Computed values

r²SCAN gives TeSe in P63/mmc a density of states N(E) averaged over approximately E_F ± 0.2 eV of 0.561 states/eV per atom, an average electron speed at the Fermi level of 6.855 10⁵ m/s and an energy relative to the P1 phase of 280.0 meV per atom.
LDA (VWN) predicts that Mn4Fe2AlGa in Pmmm (remark: doubtful: the average over energy may be far from the value at the Fermi level itself, and can even change the other way) has a density of states N(E) averaged over approximately E_F ± 0.2 eV of 0.846 states/eV per atom.
vdW-DF2 gives Sc5Ni4Ga in P4/mmm (remark: doubtful) a density of states N(E) averaged over approximately E_F ± 0.2 eV of 0.715 states/eV per atom.
LDA predicts that YIrAl6 in P4/mmm has a density of states N(E) averaged over approximately E_F ± 0.2 eV of 0.349 states/eV per atom.
SCAN gives SrNiRuGe2 in I-4m2 (-0.8% biaxial strain in the (100) plane) a density of states N(E) averaged over approximately E_F ± 0.2 eV of 0.323 states/eV per atom.
r²SCAN gives AgGaTe2 in P3m1 a density of states N(E) averaged over approximately E_F ± 0.2 eV of 0.349 states/eV per atom and an average electron speed at the Fermi level of 4.590 10⁵ m/s.
TM predicts that ordered CoS0.25Te0.75 in P4mm has a density of states N(E) averaged over approximately E_F ± 0.2 eV of 1.038 states/eV per atom.
WC gives HfTaVN3 in P3m1 a density of states N(E) averaged over approximately E_F ± 0.2 eV of 0.572 states/eV per atom.
LDA gives L21 TiCo2Ga a density of states N(E) averaged over approximately E_F ± 0.2 eV of 1.051 states/eV per atom, an average electron speed at the Fermi level of 2.068 10⁵ m/s and a maximum site-projected spin moment of 0.000 μB.
PBEsol predicts that ordered Hf1.5Zr1.5N in R32 has a density of states N(E) averaged over approximately E_F ± 0.2 eV of 0.762 states/eV per atom.
SOGGA gives full-Heusler FeCo2Ge (under biaxial strain of -2% in the (110) plane) (remark: doubtful: the average over energy may be far from the value at the Fermi level itself, and can even change the other way) a density of states N(E) averaged over approximately E_F ± 0.2 eV of 1.169 states/eV per atom.
optB86b-vdW predicts that NbWMo2 in Fm-3m (same cell size and shape as NbWCr2) has a density of states N(E) averaged over approximately E_F ± 0.2 eV of 0.485 states/eV per atom.
r²SCAN-L predicts that Ni2AuIn2 in P3m1 has a density of states N(E) averaged over approximately E_F ± 0.2 eV of 0.531 states/eV per atom.
In the lab, CoPd3 (alloy, Fm-3m) shows an ordered moment of 2 μB (for Co, neutron diffuse scattering). r²SCAN predicts that CoPd3 in P63/mmc has a density of states N(E) averaged over approximately E_F ± 0.2 eV of 1.055 states/eV per atom, a spin polarization around the Fermi energy of -73.89 % and a maximum site-projected spin moment of 2.339 μB.
vdW-DF predicts that HfTi2Ga4 in Immm has a density of states N(E) averaged over approximately E_F ± 0.2 eV of 0.489 states/eV per atom.
MN12-L gives Pd6AuCu in P4/mmm (under uniaxial strain of +2.4% in the [001] direction) a density of states N(E) averaged over approximately E_F ± 0.2 eV of 0.943 states/eV per atom.